Computed values

compound & symmetry & system & observed & functional & remark & result \\
\hline
ordered Ba1.5Sr0.5SiS4 & C2 & - & - & DFT-HSE06 & doubtful & hole mass (harmonic mean over directions) 1.412 m_e \\
nickel perrhenate & P-3m1 & biaxially strained by +2% in the (0001) plane & - & LDA+U & - & largest spin moment on one atom 1.789 μB; energy relative to the unstrained cell 3.705 meV/atom; mean in-plane stress, positive in tension 2.001 GPa \\
BaAl2S2Se2 & Cccm & - & - & DFT-PBEsol & - & calculated band gap 3.25 eV \\
ReCaF6 & R-3 & biaxially strained by +1% in the (11-20) plane & - & DFT-HSE06 & - & lowest optical phonon at the zone centre (negative if imaginary) 19.21 cm⁻¹ \\
SnGa2ZnSr & Imm2 & - & - & DFT-PBEsol & - & density of states within about 0.2 eV of the Fermi level 0.202 states/eV per atom; shear modulus (Hill average) 22.05 GPa; Young's modulus (Hill average) 58.18 GPa; Drude plasma energy (mean over directions) 4.042 eV; resistivity times mean free path, ρλ (mean over directions) 25.40 10⁻¹⁶ Ω m²; Poisson's ratio (Hill average) 0.319 \\
AlGa5N6 & Cmmm & biaxially strained by -1% in the (001) plane & - & DFT-r2SCAN & - & static dielectric constant 43.5 \\
Al2GaAsP2 & Cm & - & - & DFT-PBEsol & doubtful & mean electron effective mass 0.33 m_e \\
nickel germanide & Pmmn & - & - & DFT-r2SCAN & - & lowest optical phonon at the zone centre (negative if imaginary) 122.9 cm⁻¹ \\
TiMoSi4 & P4/mmm & - & - & DFT-r2SCAN & - & volume 13.7 Å³/atom \\
InZnY2 & Fm-3m & biaxially strained by +1% in the (110) plane & - & DFT-r2SCAN & without LO-TO splitting & highest zone-center phonon frequency 153 cm-1 \\
aluminum sulfide & Cc & - & Al2S3 (P61): formation enthalpy -172.9 kcal/mol (298 K, combustion microbomb calorimetry) & DFT-r2SCAN & - & formation energy -1.27 eV/atom \\
Mg2PdAg & Fm-3m & - & - & DFT-r2SCAN & - & electron-phonon coupling constant λ 0.234; electrons' mean free path at 300 K 22.15 nm \\
PbInTe & R-3m & - & - & DFT (LDA) & without LO-TO splitting & highest zone-center phonon frequency 174 cm-1 \\
ordered YOI0.75Br0.25 & Cm & - & - & r2SCAN+D3(BJ) & - & hole mass (harmonic mean over directions) 0.647 m_e; highest zone-centre vibration of the computed cell 511.1 cm⁻¹; energy of mixing from YOBr and YOI in the R-3m structure 0.469 meV/atom \\
Ge2Bi2STe4 & R3m & - & - & DFT (LDA) & - & volume 28.5 Å³/atom \\
NbZr5C6 & P-3m1 & on the lattice of NbTi5C6 & - & DFT-PBEsol & - & lowest optical phonon at the zone centre (negative if imaginary) 134.7 cm⁻¹ \\
NiRuLaCa & Amm2 & - & - & DFT-HSE06 & - & calculated band gap 0.00 eV \\
1T-HfSe2 & P-3m1 & +1.6% uniaxial strain along [1-100] & unstrained HfSe2 (1T, P-3m1): smallest direct gap 2.02 eV (reflectivity) & HSE06+D3 & - & calculated smallest direct gap 2.120 eV; energy relative to the unstrained cell 2.617 meV/atom; uniaxial stress, positive in tension 1.817 GPa \\
CsNaSe & P-6m2 & - & - & PET-OMAD-S (machine-learned potential) & - & formation energy -1.03 eV/atom \\
TaIr2Cu & I4/mmm & - & - & OFR2 & - & density of states within about 0.2 eV of the Fermi level 0.522 states/eV per atom; mean Fermi velocity 5.399 10⁵ m/s \\
AlHfTaO6 & P42nm & on the lattice of ScHfTaO6 & - & TM & - & calculated smallest direct gap 2.825 eV \\
InZnTi4C2 & P-6m2 & - & - & DFT-PBEsol & - & volume 14.1 Å³/atom \\
AgGa5S4Se4 & P-42m & - & - & DFT-PBEsol & - & bulk modulus 41 GPa \\
InMn & P6/mmm & uniaxial strain ∥ [11-20]: +1% & - & DFT-PBEsol & - & density of states within about 0.2 eV of the Fermi level 1.038 states/eV per atom; spin polarisation near the Fermi level -52.01 %; largest spin moment on one atom 2.906 μB; energy relative to the unstrained cell 0.303 meV/atom; uniaxial stress, positive in tension 0.617 GPa \\
Ir3Mg & Imm2 & P = 12 GPa & - & HISS+SOC & - & density of states within about 0.2 eV of the Fermi level 0.341 states/eV per atom; mean Fermi velocity 6.822 10⁵ m/s \\
Ga2Sc6O & Fm-3m & - & - & BLYP & doubtful: the average over energy may be far from the value at the Fermi level itself, and can even change the other way & density of states within about 0.2 eV of the Fermi level 1.074 states/eV per atom \\
ordered Hg0.75Zn0.25S0.5Te0.5 & Pmm2 & biaxially strained by -2.4% in the (001) plane & - & DFT-r2SCAN & - & lattice constant a 4.204 Å; lattice constant b 4.264 Å; lattice constant c 12.63 Å; density 7.238 g/cm³; mean distance to the nearest neighbour 2.596 Å; shortest distance from S to its first shell of neighbours 2.409 Å \\
BaYCuS3 & Cmcm & - & - & MACE-MPA-0 (machine-learned potential) & - & volume 23.4 Å³/atom \\
ordered Mo0.75W0.25SSe & P1 & - & - & HSE06+D3(BJ) & - & calculated band gap 1.20 eV \\
Re2GaC & R3m & - & - & DFT-r2SCAN & - & volume 12.4 Å³/atom \\
GaHg3Sr & I4mm & - & - & DFT-HSE06 & - & volume 25.7 Å³/atom \\
Ga2CdTi & P4/mmm & - & - & PET-OMat-S (machine-learned potential) & - & elastic constant C44 35.47 GPa; Poisson's ratio (Hill average) 0.290; longitudinal speed of sound in a polycrystal 4.356 km/s; transverse speed of sound in a polycrystal 2.368 km/s; elastic Debye temperature 304.2 K \\